Calculated properties

rhombohedral ScCdAsSe (R3m) / DFT (LDA) / Debye temperature derived from elastic moduli: 156.4 K
cubic Pt2YMg (Fm-3m) / DFT-PBEsol / elastic modulus C44: 36.25 GPa / Poisson's ratio (Hill): 0.410 / longitudinal wave velocity of the polycrystalline aggregate: 3.653 km/s / shear sound speed (polycrystalline): 1.424 km/s / Debye temperature derived from elastic moduli: 182.4 K
trigonal SnHf2Se4Te2 (P3m1), lattice fixed to that of Hf2TiSe4Te2 / HSE06+D3(BJ) / calculated band gap: 0.00 eV
monoclinic Ba9Te2Se (C2/m) / DFT-PBEsol / mean Se–neighbor distance (6 nearest neighbors): 3.239 Å / mean Te–neighbor distance (6 nearest neighbors): 3.376 Å
tetragonal Al4NAs2Bi (I-4) / DFT (LDA) (remark: without LO-TO splitting) / highest optical phonon frequency at Γ: 555 cm⁻¹
tetragonal ordered Ba0.5Ca0.5Mg3La2 (I4/mmm) / DFT-PBEsol / formation energy per atom: -0.08 eV per atom
trigonal Fe2BaO6 (P-31m) / r2SCAN+SOC (remark: not the ground state) / maximum site-projected spin moment: 2.462 μB / maximum absolute local orbital moment: 0.003 μB
HgBr2 (P3m1) / optB88-vdW / calculated band gap: 1.34 eV; vs experiment: HgBr2 (Cmc21): band gap = 3.5 eV (end member of Hg(Br,I)2 series)
orthorhombic In2AuLaSi (Imm2) / DFT-PBEsol / electronic density of states near the Fermi level (within about 0.2 eV): 0.307 states/eV per atom
trigonal Al2GaPN2 (P3m1) / MVS / electronic density of states near the Fermi level (within about 0.2 eV): 0.068 states/eV per atom
tetragonal Sc2SbSe (P4/mmm) / DFT-PBEsol / average volume per atom: 22.2 A^3/atom
LuRuSn (P4/nmm) / DFT (r2SCAN) / average volume per atom: 21.8 A^3/atom
rhombohedral cadmium sulfide (R3m), (0001) biaxial strain, ε = +2.25% / Stillinger-Weber (force field) / average volume per atom: 25.7 A^3/atom; vs experiment: unstrained CdS (F-43m): volume = 24.81 Å³/atom (diffraction)
monoclinic WMo5Nb4Ta2 (Cm) / DFT (r2SCAN) / mean Mo–neighbor distance (8 nearest neighbors): 2.787 Å / mean W–neighbor distance (8 nearest neighbors): 2.792 Å
hexagonal Pt3Mo (P63/mmc) / SevenNet-0 (machine-learned potential) / formation energy per atom: -0.36 eV per atom
MgMoO4 (Cmcm) / optPBE-vdW (remark: doubtful) / conduction-band effective mass: 3.35 mₑ
hexagonal BiSrLi (P63/mmc) / HSE06+BSE / median energy of optical excitations: 2.684 eV
MgAg2SiS4 (I-42m), at 1 GPa / DFT (r2SCAN) / ΔV/V0: -1.501 %
orthorhombic Al4NP2As (Pmm2) / GFN1-xTB (tight binding) / Debye temperature derived from elastic moduli: 418.3 K
orthorhombic BiCa2Sb2 (Immm) / DFT (r2SCAN) / lattice constant a: 4.368 Å / b-axis lattice constant: 7.762 Å / c lattice constant: 8.994 Å / density ρ: 5.801 g/cc / avg. NN distance rNN: 3.208 Å / shortest Sb nearest-neighbour distance: 3.092 Å
MgSeS (Cm) / DFT (LDA) / highest Gamma-point phonon wavenumber of the calculated cell: 397.0 cm⁻¹
SrCaAgBi (F-43m), on the lattice of SrCaAgSb / DFT (r2SCAN) / avg. NN distance rNN: 3.354 Å / average distance from the Bi site to its 8 nearest neighbors: 3.354 Å
cubic AlNiCuMg (F-43m) / PET-OMat-S (machine-learned potential) / polycrystalline shear modulus in the Voigt-Reuss-Hill approximation: 52.64 GPa / modulus of elasticity (Hill average): 135.9 GPa / elastic modulus C11: 146.0 GPa / elastic modulus C12: 89.75 GPa / elastic modulus C44: 79.99 GPa / Poisson's ratio (Hill): 0.291
AlGa3TiO8 (Cm), at 10 GPa / DFT-PBEsol / lowest optical-branch frequency at the BZ center (negative for an imaginary mode): 64.31 cm⁻¹ / ⟨ε∞⟩: 4.284 / isotropically averaged refractive index n(λ → ∞): 2.070
hexagonal titanium diarsenide (P6422) / hybrid DFT (HSE06) / calculated band gap: 0.00 eV
tetragonal ordered Sn0.5Si0.5O2 (I-4) / PET-OMat-S (machine-learned potential) / average volume per atom: 18.4 A^3/atom
ZrTiPd (P4/nmm) / MACE-MPA-0 (machine-learned potential) / average volume per atom: 18.2 A^3/atom
rhombohedral VSrO2 (R-3m) / DFT-PBEsol (remark: not the ground state) / average volume per atom: 12.3 A^3/atom
tetragonal silver lanthanum molybdate (I-4), under 15 GPa pressure / DFT (r2SCAN) / average volume per atom: 12.2 A^3/atom
rhombohedral lanthanum dibromide (R3m), under biaxial strain of +2.4% in the (0001) plane, other dimensions fixed / r2SCAN+D3(BJ) / average Fermi velocity: 0.954 10⁵ m/s / strain energy Es: 7.898 meV/atom / direction-averaged in-plane stress σip (positive for tension): 1.410 GPa
monoclinic GaAl2MoSc2 (C2/m) / AM05 / electronic density of states near the Fermi level (within about 0.2 eV): 0.777 states/eV per atom
trigonal CdScCsBr6 (P312) / DFT (LDA) / elastic modulus C33: 16.83 GPa / elastic modulus C44: 7.16 GPa / Poisson's ratio (Hill): 0.365 / longitudinal wave velocity of the polycrystalline aggregate: 2.495 km/s / shear sound speed (polycrystalline): 1.151 km/s / Debye temperature derived from elastic moduli: 116.9 K